Computed values

At the r2SCAN level, cubic perovskite CaZrO<sub>3</sub> shows a V/N of 14 Å3/atom. As measured, it has a volume of 12.99 Å³/atom (diffraction).

At the GFN1-xTB (tight binding) level, rock-salt InAs in Fm-3m (biaxially strained by -2% in the (001) plane) shows a V/N of 19 Å3/atom. Measurements on unstrained InAs (F-43m) find a volume of 27.79 Å³/atom (diffraction).

At the PET-OMAD-S (machine-learned potential) level, KCdP in P63/mmc shows a V/N of 27 Å3/atom.

According to CHGNet 0.3.0 (machine-learned potential), trigonal Au<sub>3</sub>O in P-31m has a V/N of 16 Å3/atom.

According to SG4, monoclinic Ni<sub>2</sub>Pt<sub>2</sub>Al in C2/m has a V/N of 13 Å3/atom.

According to SevenNet-0 (machine-learned potential), hexagonal Ba<sub>2</sub>InAuAs<sub>2</sub> in P-6m2 has a V/N of 31 Å3/atom.

According to WC, orthorhombic NbMo<sub>5</sub> in Cmmm has a V/N of 16 Å3/atom.

According to r²SCAN+D3(BJ)-ATM, monoclinic ZrWSn<sub>2</sub>Se<sub>8</sub> in C2/m has a V/N of 26 Å3/atom.

According to vdW-DF2, tetragonal BaY<sub>2</sub>Ag<sub>3</sub> in P4/mmm has a V/N of 28 Å3/atom.

At the r²SCAN+D3(BJ)+SOC level, rhombohedral Zr<sub>2</sub>C in R-3m shows a V/N of 17 Å3/atom.

According to PET-OMat-S (machine-learned potential), tetragonal BaZn<sub>3</sub>Al in I4mm has a V/N of 23 Å3/atom.

At the r2SCAN level, tetragonal LuYInGa in P4mm shows a V/N of 24 Å3/atom.

At the AM05 level, SrCaPdGa in Amm2 shows a V/N of 27 Å3/atom.

At the r2SCAN level, ScAlO3 in Pmn21 shows a V/N of 16 Å3/atom. Experiment gives ScAlO3 (Pnma) a volume of 9.30 Å³/atom (diffraction).

According to HISS, orthorhombic TiNb<sub>2</sub>RuN<sub>4</sub> in Pmm2 has a V/N of 11 Å3/atom.

At the HISS level, monoclinic Na<sub>2</sub>Ga<sub>2</sub>S<sub>3</sub>Se in C2 shows a V/N of 24 Å3/atom.

According to vdW-DF3-opt2, NiSi2 in Fm-3m has a V/N of 13 Å3/atom. In experiments on it, the volume is 13.17 Å³/atom (diffraction).

According to PBEsol, orthorhombic Ag<sub>2</sub>In in Cmcm (biaxially strained by -1.5% in the (001) plane) has a V/N of 18 Å3/atom.

According to EAM (force field), FeNi3Al4 in P4/mmm (-1.2% biaxial strain in the (100) plane) has a V/N of 13 Å3/atom.

At the r2SCAN level, Cu2Au2Ag in C2/c (+0.75% biaxial strain in the (001) plane) shows a V/N of 15 Å3/atom.

At the EAM (force field) level, tetragonal NiPt<sub>2</sub>Pd in P4/mmm shows a V/N of 14 Å3/atom.

At the PBEsol level, monoclinic Sc<sub>4</sub>S<sub>2</sub>TeSeH<sub>4</sub> in C2/m shows a V/N of 13 Å3/atom.

At the PET-OMat-S+D3(BJ) (machine-learned potential) level, monoclinic SeO<sub>3</sub> in P2<sub>1</sub>/c shows a V/N of 15 Å3/atom. Experiment gives SeO3 (P-421c) a volume of 15.32 Å³/atom (diffraction).

According to HSE06, orthorhombic In<sub>4</sub>AlP<sub>3</sub>Sb<sub>2</sub> in Imm2 has a V/N of 28 Å3/atom.

According to GFN1-xTB (tight binding), orthorhombic ordered Ge<sub>0.5</sub>Si<sub>0.5</sub> in Iba2 has a V/N of 21 Å3/atom.

At the LDA level, rhombohedral BaSrPtGe in R3m shows a V/N of 33 Å3/atom.

At the LDA level, orthorhombic Ga<sub>2</sub>Al<sub>3</sub>P<sub>4</sub>As in Imm2 (biaxially strained by -1.2% in the (010) plane) shows a V/N of 20 Å3/atom.

At the PET-OMAD-S (machine-learned potential) level, monoclinic In<sub>2</sub>SnI<sub>4</sub> in C2/m (under an applied pressure of 2 GPa) shows a V/N of 33 Å3/atom.

According to PBE0-1/3+SOC, monoclinic Ag<sub>3</sub>Tl<sub>2</sub>BiO<sub>6</sub> in C2/m has a V/N of 17 Å3/atom.

At the HSE06+D3 level, CaOCl in C2/m shows a V/N of 20 Å3/atom.

According to HISS+SOC, Pb5Se4Te in R-3m has a V/N of 30 Å3/atom.

According to LDA, tetragonal TiAg<sub>5</sub> in P4/mmm has a V/N of 16 Å3/atom.